First-principles data

## Ti2AgIn (space group P4/mmm)
r²SCAN results
remark: doubtful: it includes the strain energy of another functional's geometry
E_form: -0.14 eV per atom

## LaFe2P2 (space group I4/mmm), at 6 GPa
vdW-DF2 results
density of states within about 0.2 eV of the Fermi energy: 0.777 states/eV per atom

## GaAl2N3 (space group Imm2), uniaxially strained by +0.75% along [001]
r²SCAN results
calculated bandgap: 3.79 eV
expt.: GaAl2N3 (alloy, P63mc): band gap = 4.87 eV (film, optical transmittance and reflectance)

## HfZrCO (space group R3m)
PBEsol results
in-plane ρλ product: 39.42 10⁻¹⁶ Ω m²
product of resistivity and electron mean free path along the c direction: 79.15 10⁻¹⁶ Ω m²
Poisson's ratio (Voigt–Reuss–Hill average): 0.256
polycrystalline P-wave velocity: 6.172 km/s
v_t (polycrystal): 3.537 km/s
Debye characteristic temperature from elastic data: 506.7 K